With DFT-HSE06, we obtain for the Vac_{Sc}^{0} defect in Sc2TeS (P63/mmc) (32-atom cell, from the pure elements) (remark: doubtful: it includes the strain energy of another functional's geometry) a ΔEf of 1.33 eV.
Calculations on the Rb_{i}^{0} defect in RbHg2InTe4 (I222) (32-atom cell, from the pure elements) with DFT-PBEsol (remark: doubtful) yield a ΔEf of -1.03 eV.
With DFT-PBEsol, we obtain for the (001) surface of CsC2N5 (C2/c) (12.0 Å film) a calculated energy band gap of 4.23 eV.
With vdW-DF-cx, we obtain for the S_{Bi}^{0} defect in SrBiBS4 (P-1) (28-atom cell, from the pure elements) (remark: doubtful: it includes the strain energy of another functional's geometry) a ΔEf of 1.76 eV.
With PET-OMat-S (machine-learned potential), we obtain for the Hf_{Bi}^{0} defect in CuBiHfS4 (Imma) (28-atom cell, from the pure elements) a ΔEf of -3.47 eV.
With SevenNet-0 (machine-learned potential), we obtain for Sc4Zr3TiCo8 (Pm-3m) a shear modulus (VRH average) of 24.26 GPa, a Hill-averaged Young's modulus of 68.86 GPa, an ω_max(Γ) of the simulation cell of 234.5 cm⁻¹, an enthalpy of mixing ΔH_mix from the Fm-3m end members ScTiCo2 and ScZrCo2 of 2.925 meV/atom, a Hill-averaged Poisson ratio of 0.419 and a polycrystalline longitudinal elastic wave velocity vl of 5.186 km s⁻¹.
With DFT-PBEsol, we obtain for AuAgCu2 (Pmmm) a D(E) averaged from about 0.2 eV below to about 0.2 eV above EF of 0.275 states/eV per atom, an average band velocity magnitude at EF of 10.21 10⁵ m/s, a shear modulus (VRH average) of 43.97 GPa, a Hill-averaged Young's modulus of 120.5 GPa, a Hill-averaged Poisson ratio of 0.370 and a polycrystalline longitudinal elastic wave velocity vl of 4.094 km s⁻¹.
Calculations on a 2D sheet of BiAsSe3 (R3m) (1 layer) with mBEEF (remark: doubtful) yield an ionisation energy of 6.16 eV.
Calculations on the In_{Cu} defect (site 1 of 2) in kesterite-type copper zinc tin selenide (1 in 8) with r2SCAN+D3(BJ) yield a calculated occupied-unoccupied gap of 0.000 eV.
With SOGGA, we obtain for the (10-10) facet of NaLiNb2Se4 (P-3m1) (6.1 Å film) (remark: doubtful: it includes the strain energy of another functional's geometry) a γ_surf of 1.20 J/m^2.
With BLYP, we obtain for Zn2ZrGe2 (Cmcm) a D(E) averaged from about 0.2 eV below to about 0.2 eV above EF of 0.304 states/eV per atom.
Measurements on undoped Bi2Se3 (trigonal layered, R-3m) find a band gap of 0.2 eV (optical measurement). Calculations on the Sc_{Bi} defect in rhombohedral dibismuth triselenide (R-3m) (1 in 14) with rev-vdW-DF2 yield a calculated largest eigenvalue gap in the neighborhood of the Fermi level of 0.723 eV and a calculated occupied-unoccupied gap of 0.723 eV.
Calculations on the (110) facet of Y3Te2Se (I4/mmm) (5.9 Å film) with PET-MAD-S 1.6 (machine-learned potential) yield a γ_surf of 0.31 J/m^2.
Calculations on the Hf_{In} defect (site 1 of 2) in In2GaAl3P6 (P3m1) (1 in 6) with MS1 (remark: doubtful: it includes the strain energy of another functional's geometry) yield a substitution energy of 0.16 eV.
With DFT-HSE06, we obtain for the (001) surface of Ba2NbN3 (C2/c) (6.6 Å film) a calculated energy band gap of 2.59 eV.
With HISS, we obtain for the (101) facet of Nb5Mn (P4/mmm) (9.1 Å film) a calculated energy band gap of 0.00 eV.